| formula | symmetry | case | theory | remark | volume [Å³ per atom] | measured |
|---|---|---|---|---|---|---|
| α-Ga2O3 | R-3c | - | vdW-DF3-opt2 | - | 9.8 | Ga2O3 (C2/m): volume = 10.44 Å³/atom (273 K, diffraction) |
| C8H6I4 | P-1, No. 2 | 1.5 GPa | LDA | - | 14.4 | - |
| CuFeS2 (copper iron sulfide) | P-4m2, No. 115 | - | PBEsol | doubtful | 16.0 | volume = 18.03 Å³/atom (diffraction) |
| Fr2KGaCl6 | Fm-3m | - | PBEsol | - | 30.4 | - |
| K2TeBr4I2 | C2/m, No. 12 | - | r2SCAN | - | 37.9 | - |
| PdSe2 (palladium diselenide) | P63/mmc, No. 194 | - | r2SCAN+rVV10 | - | 21.0 | PdSe2 (Pbca): volume = 21.20 Å³/atom (diffraction) |
| AuAg2Sn4 | C2/m, No. 12 | - | r2SCAN | - | 23.4 | - |
| Nb3AlN2 | P63/mmc, No. 194 | -1% isotropic strain within the (0001) plane | SevenNet-0 (machine-learned potential) | - | 13.2 | - |
| WMnFeGa | F-43m, No. 216 | - | OFR2 | - | 12.2 | - |
| Ti3Rh | Cmcm, No. 63 | - | r2SCAN | - | 15.6 | - |
| ZrSn3SSe7 | Cm | - | r2SCAN+rVV10 | - | 26.0 | - |
| Nb2CSe2 | R-3m, No. 166 | -2% isotropic strain within the (0001) plane | r2SCAN+D3(BJ) | - | 16.8 | - |
| GaB2As3 | P63mc, No. 186 | -1% isotropic strain within the (0001) plane | PBEsol | - | 16.1 | - |
| ordered Mg0.5Cd0.5SnO2 | Pmm2, No. 25 | - | SevenNet-0+D3(BJ) (machine-learned potential) | - | 16.5 | - |
| ScPd2Cd | Fm-3m, No. 225 | - | MS1 | - | 17.2 | - |
| SrNiGe2 | Cmcm | - | r2SCAN | - | 19.7 | - |
| ordered ZnS0.5Se0.25Te0.25 | Pm, No. 6 | - | Stillinger-Weber (force field) | - | 22.9 | - |
| K2NiF4-type calcium orthogermanate | - | +0.75% isotropic strain within the (001) plane | rigid-ion Morse (force field) | - | 11.8 | unstrained Ca2GeO4 (Pnma): volume = 14.46 Å³/atom (295 K, diffraction) |
| Y4Sb3S | Pmm2, No. 25 | - | PBEsol | - | 27.5 | - |
| Cs2NaInF6 double perovskite | - | - | TPSS | - | 18.3 | volume = 17.65 Å³/atom (diffraction) |
| WSnTe4 | Cm | - | rVV10 | - | 29.1 | - |
| CaPbTe2 | P4/mmm, No. 123 | - | TPSS | - | 33.9 | - |
| Co2PdSi2 | P4/mbm | -2.4% biaxial strain in the (100) plane | r2SCAN | - | 11.2 | - |
| ordered Si0.5Ge0.5SbSe3 | R-3, No. 148 | ordered, space group R-3, 100% unlike pairs | BEEF-vdW | - | 29.7 | - |